First-principles data

Experimentally, MgO (Fm-3m) has a = 4.2 Å (periclase, fully sintered). With vdW-DF2, we obtain for B1 MgO a lattice parameter a of 4.285 Å.
Experiment gives Na2In2GeS6 (Cc) a band gap of 3.17 eV (powder, 298 K, UV-vis diffuse reflectance). With HSE06, we obtain for Na$_{2}$In$_{2}$GeS$_{6}$ [Cc] a computed direct gap E$_{g}$^dir of 3.43 eV.
In the lab, Ru2MnGe (Fm-3m) shows a = 5.985 Å (L21, 298 K). Calculations on the ruthenium manganese germanide Ru$_{2}$MnGe [Fm$\bar{3}$m] with AM05 yield a lattice parameter a of 5.918 Å.
In experiments on CsGdZnTe3 (Cmcm), the band gap is 2.12 eV (orthorhombic, approximate). With B3LYP, we obtain for the cesium gadolinium zinc telluride CsGdZnTe$_{3}$ [Cmcm] (using the r2SCAN-rVV10 relaxed structure) a computed band-gap energy of 2.6 eV.